vdW-DF2 predicts that Pb2O3 (space group P21/c) has a calculated minimum direct band gap of 0.93 eV.
HSE06+D3 predicts that BaV2O5(SeO3) (space group Pnma) has a calculated minimum direct band gap of 3.40 eV. Experiment gives it a band gap of 2.13 eV (powder, UV-vis diffuse reflectance).
CAM-B3LYP gives Ba2SmInSe5 (space group Cmc21) (on the r2SCAN+rVV10 structure) (remark: 4f levels left out) a calculated minimum direct band gap of 4.48 eV.
optB86b-vdW gives h-MnHoO3 (remark: 4f levels left out) a calculated minimum direct band gap of 0.60 eV. As measured, MnHoO3 (P63cm) has an optical gap of 1.35 eV (powder, absorption edge).
PBE0 predicts that fluorite CdF2 has a calculated minimum direct band gap of 6.51 eV. In the lab, CdF2 (Fm-3m) shows a smallest direct gap of 8.4 eV.
optB86b-vdW gives cubic Rb2TeBr6 a calculated minimum direct band gap of 2.10 eV.
CAM-B3LYP predicts that alpha-Mo3Bi2O12 (at the r²SCAN equilibrium geometry) has a calculated minimum direct band gap of 6.64 eV. In experiments on Mo3Bi2O12 (P21/c), the band gap is 2.88 eV.
B3LYP predicts that Ba2CuTeO6 (space group C2/m) (on the r2SCAN structure) has a calculated minimum direct band gap of 3.51 eV.
PBE0 predicts that NaAsS2 (space group P21/c) (on the r2SCAN structure) has a calculated minimum direct band gap of 2.70 eV. As measured, it has a band gap of 2.23 eV.
HSE06+D3 predicts that orthorhombic CsPbBr3 (space group Pnma) has a calculated minimum direct band gap of 2.65 eV.
PBEsol-1/2 gives antifluorite Na2Se (space group Fm-3m) (on the r2SCAN+rVV10 structure) a calculated minimum direct band gap of 4.01 eV.
r2SCAN0 gives BiTeI (space group P3m1) a calculated minimum direct band gap of 2.64 eV. Measurements on BiTeI (P-3m1) find a band gap of 0.38 eV.
HSE06+D3 predicts that NbI5 (space group P-1) has a calculated minimum direct band gap of 1.32 eV.
G0W0@PBE predicts that tetragonal BiOCl (based on the r²SCAN-rVV10 crystal structure) has a calculated minimum direct band gap of 4.13 eV. Experiment gives it a smallest direct gap of 3.5 eV (298 K, optical absorption).
G0W0@r2SCAN predicts that SmK3As2S8 (space group C2/c) (based on the r²SCAN-rVV10 crystal structure) (remark: 4f levels left out) has a calculated minimum direct band gap of 3.71 eV. Measurements on SmK3As2S8 (C2/c) find a band gap of 2.2 eV (UV/vis/NIR spectroscopy).
B3LYP predicts that 1T-HfTe2 (remark: it relaxed far from the starting structure) has a calculated minimum direct band gap of 1.64 eV.
r²SCAN gives low-temperature GeS2 (space group Fdd2) a calculated minimum direct band gap of 2.86 eV.
PBE+D3 predicts that monoclinic ZrO2 has a calculated minimum direct band gap of 3.69 eV. When it is measured, the smallest direct gap is 5.3 eV (monoclinic, electron energy loss spectroscopy).
HSEsol gives tetragonal spinel NbZnLiO4 (space group P4322) a calculated minimum direct band gap of 4.77 eV.
r2SCAN0 predicts that Lu7CsS11 (space group Cmce) has a calculated minimum direct band gap of 3.91 eV.
B3LYP predicts that ZnSm2BaO5 (space group Pnma) (remark: 4f levels left out) has a calculated minimum direct band gap of 4.97 eV.
r2SCAN0 gives RbAuCl4 (space group C2/c) (on the r2SCAN+rVV10 structure) a calculated minimum direct band gap of 4.08 eV.
optB88-vdW gives Ti3Na2O7 (space group P21/m) a calculated minimum direct band gap of 3.11 eV. Experimentally, it has an optical gap of 3.7 eV (pristine, undoped, UV-vis diffuse reflectance).
HSE06 with spin-orbit coupling gives InCsCl3 (space group I4/m) (based on the r²SCAN-rVV10 crystal structure) a calculated minimum direct band gap of 2.69 eV. Experiment gives InCsCl3 (I4/m) an optical gap of 2.9 eV (charge-ordered distorted double perovskite, 300 K, optical absorbance in diamond anvil cell).
HSE gives β-K2SO4-type Ba2SiO4 a calculated minimum direct band gap of 6.42 eV.
HSE predicts that skutterudite RhSb3 has a calculated minimum direct band gap of 0.17 eV.
r2SCANh predicts that KEuSiS4 (space group P21) has a calculated minimum direct band gap of 0.70 eV. In the lab, it shows a band gap of 1.72 eV.
r2SCAN0 predicts that Ta2Rb3AsS11 (space group Cc) has a calculated minimum direct band gap of 3.81 eV. Experimentally, Ta2Rb3AsS11 (Cc) has an optical gap of 2.21 eV (powder, electronic absorption spectroscopy).
r2SCANh predicts that Ag2GeS3 (space group Cmc21) has a calculated minimum direct band gap of 1.83 eV. Measurements on Ag2GeS3 (Cmc21) find a smallest direct gap of 2.13 eV (powder, UV-vis diffuse reflectance).
PBE0 predicts that Pb5S2I6 (space group C2/m) has a calculated minimum direct band gap of 3.21 eV. Experiment gives it a band gap of 1.73 eV (diffuse reflectance).
G0W0@r2SCAN gives delta-Y2S3 (at the r²SCAN equilibrium geometry) a calculated minimum direct band gap of 2.91 eV. In the lab, Y2S3 (P21/m) shows a band gap of 2.58 eV (monoclinic).
r2SCAN with spin-orbit coupling predicts that CdNa2Ge2S6 (space group Cc) (at the r²SCAN equilibrium geometry) has a calculated minimum direct band gap of 2.80 eV.